First-principles data

* vacancy-ordered double perovskite cesium hexabromoplatinate: r2SCAN meta-GGA Poisson's ratio (Hill average) 0.256, longitudinal speed of sound in a polycrystal 2.039 km/s, transverse speed of sound in a polycrystal 1.167 km/s, elastic Debye temperature 118.1 K
* double perovskite Ba2CdWO6 [Fm-3m]: vdW-DF3-opt2 Poisson's ratio (Hill average) 0.307, longitudinal speed of sound in a polycrystal 5.261 km/s, transverse speed of sound in a polycrystal 2.777 km/s, elastic Debye temperature 377.0 K
* C15 HfNi2: HSE06 hybrid DFT Poisson's ratio (Hill average) 0.305, longitudinal speed of sound in a polycrystal 4.979 km/s, transverse speed of sound in a polycrystal 2.637 km/s, elastic Debye temperature 367.9 K
* NaBaCdBi intermetallic [F-43m]: DFT (PBEsol) Poisson's ratio (Hill average) 0.311, longitudinal speed of sound in a polycrystal 2.596 km/s, transverse speed of sound in a polycrystal 1.358 km/s, elastic Debye temperature 141.7 K
* Li3NbO4 [I-43m]: DFT (PBEsol) Poisson's ratio (Hill average) 0.244, longitudinal speed of sound in a polycrystal 6.763 km/s, transverse speed of sound in a polycrystal 3.934 km/s, elastic Debye temperature 620.3 K
* rock-salt titanium carbide [Fm-3m]: r2SCAN meta-GGA Poisson's ratio (Hill average) 0.203, longitudinal speed of sound in a polycrystal 10.32 km/s, transverse speed of sound in a polycrystal 6.295 km/s, elastic Debye temperature 955.3 K; vs experiment: Poisson's ratio 0.181 (ceramic), longitudinal speed of sound 10.03 km/s (298 K), transverse speed of sound 6.1 km/s (ceramic, 96% dense, pulse-echo ultrasonic), Debye temperature 845 K (calorimetric, per gram-atom basis, average or preferred value, low-temperature heat capacity)
* Mg6SnO8 [Fm-3m]: DFT (PBEsol) Poisson's ratio (Hill average) 0.213, longitudinal speed of sound in a polycrystal 7.889 km/s, transverse speed of sound in a polycrystal 4.766 km/s, elastic Debye temperature 718.6 K
* NaCl-type silver chloride: vdW-DF2 Poisson's ratio (Hill average) 0.408, longitudinal speed of sound in a polycrystal 3.503 km/s, transverse speed of sound in a polycrystal 1.381 km/s, elastic Debye temperature 162.0 K; vs experiment: Poisson's ratio 0.414 (isotropic average of measured elastic constants), longitudinal speed of sound 3.114 km/s (rock salt, 295 K, Hill average of single-crystal elastic constants, ultrasonic pulse), transverse speed of sound 1.194 km/s (rock salt, 295 K, Hill average of single-crystal elastic constants, ultrasonic pulse), Debye temperature 183 K (298 K, calorimetric, fitted to room-temperature data)
* Nb6FePd intermetallic [Pm-3]: DFT (PBEsol) Poisson's ratio (Hill average) 0.321, longitudinal speed of sound in a polycrystal 5.936 km/s, transverse speed of sound in a polycrystal 3.048 km/s, elastic Debye temperature 400.7 K
* Rb2NbI6 (rubidium niobium iodide) [Fm-3m]: AM05 Poisson's ratio (Hill average) 0.290, longitudinal speed of sound in a polycrystal 1.912 km/s, transverse speed of sound in a polycrystal 1.040 km/s, elastic Debye temperature 99.45 K
* LiNbRuGe [F-43m], on the lattice of LiNbRuSi: DFT-LDA Poisson's ratio (Hill average) 0.312, longitudinal speed of sound in a polycrystal 6.321 km/s, transverse speed of sound in a polycrystal 3.303 km/s, elastic Debye temperature 466.3 K
* Ba4Al6O12Te [I-43m]: DFT (PBEsol) Poisson's ratio (Hill average) 0.302, longitudinal speed of sound in a polycrystal 5.982 km/s, transverse speed of sound in a polycrystal 3.186 km/s, elastic Debye temperature 396.2 K
* Ta3Pd intermetallic [Pm-3n]: DFT (PBEsol) Poisson's ratio (Hill average) 0.314, longitudinal speed of sound in a polycrystal 4.687 km/s, transverse speed of sound in a polycrystal 2.441 km/s, elastic Debye temperature 316.8 K
* MnWN2 [P63/mmc]: DFT-LDA Poisson's ratio (Hill average) 0.238, longitudinal speed of sound in a polycrystal 7.009 km/s, transverse speed of sound in a polycrystal 4.109 km/s, elastic Debye temperature 653.7 K
* Y2Zr2S7 (yttrium zirconium sulfide) [Fd-3m]: r2SCAN meta-GGA Poisson's ratio (Hill average) 0.335, longitudinal speed of sound in a polycrystal 5.758 km/s, transverse speed of sound in a polycrystal 2.870 km/s, elastic Debye temperature 334.6 K
* cubic potassium tantalate: HSE06 hybrid DFT Poisson's ratio (Hill average) 0.235, longitudinal speed of sound in a polycrystal 7.522 km/s, transverse speed of sound in a polycrystal 4.429 km/s, elastic Debye temperature 626.6 K; vs experiment: Poisson's ratio 0.27, Debye temperature 311 K (single crystal)